Calculated properties

Experimentally, unstrained YNbO4 (C2/c) has a volume of 12.36 Å³/atom (diffraction).
Q: What does HISS give for YNbO4 in No. 13 (+2.4% [100] uniaxial strain)?
A: The volume is 12.2 Å³ per atom.

Q: What does vdW-DF3-opt1 give for Ni3AgAu2In6 in No. 148 (+3% biaxial strain parallel to (0001))?
A: The density of states within about 0.4 eV of the Fermi level is 0.474 states/eV per atom.

Q: What does MS1 give for SrSnS2 in No. 6?
A: The formation energy is -1.35 eV per atom.

Q: What does DFT (PBEsol) give for Ti2Sn in I4/mmm (+3.6% shear strain between [001] and [100])?
A: The lowest optical phonon at the zone centre (negative if imaginary) is 190.4 cm⁻¹.

Task: estimate the r2SCANh result for CaCrBr5Cl in No. 1.
Answer: calculated band gap 0.53 eV

Q: What does hybrid DFT (HSE06) give for V5Mo2 in No. 139?
A: The density of states within about 0.2 eV of the Fermi level is 0.913 states/eV per atom.

Task: estimate the DFT (PBEsol) result for Sc2InAl3N6 in No. 6.
Answer: mean electronic relative permittivity 7.852 and long-wavelength refractive index (mean over directions) 2.802

Task: estimate the DFT (r2SCAN) result for Ta2W2Nb in I4mm.
Answer: resistivity from phonons at 300 K (in the basal plane) 9.140 μΩ cm, resistivity from phonons at 300 K (along c) 14.39 μΩ cm, electron-phonon coupling constant λ 0.571 and electrons' mean free path at 300 K 7.318 nm

Experimentally, Se (P3121) has a cohesive energy of 227.1 kJ/mol (enthalpy of atomisation).
Task: estimate the AFQMC result for Se in No. 20.
Answer: cohesive energy 2.556 eV/atom

Q: What does DFT (r2SCAN) give for ZnCrF6 in No. 148 (remark: without LO-TO splitting)?
A: The highest zone-center phonon frequency is 644 cm⁻¹.

Task: estimate the PET-OMat-S (machine-learned potential) result for Ca2La4Ge2ON in I4/mmm (remark: without LO-TO splitting).
Answer: highest zone-center phonon frequency 382 cm⁻¹

Task: estimate the hybrid DFT (HSE06) result for ScCu4Cd in F-43m.
Answer: density of states within about 0.2 eV of the Fermi level 0.381 states/eV per atom

Task: estimate the DFT (r2SCAN) result for CuYIn in No. 194.
Answer: volume 21.6 Å³ per atom

Q: What does HISS give for In3Al2P2As3 in No. 160?
A: The calculated band gap is 1.88 eV.

Task: estimate the HSEsol result for CoIrPt8 in P4/m.
Answer: density of states within about 0.4 eV of the Fermi level 0.734 states/eV per atom, spin polarisation near the Fermi level -12.44 % and largest spin moment on one atom 2.493 μB

Q: What does rev-vdW-DF2 give for Pb4SnS4Se in R-3m?
A: The volume is 27.8 Å³ per atom.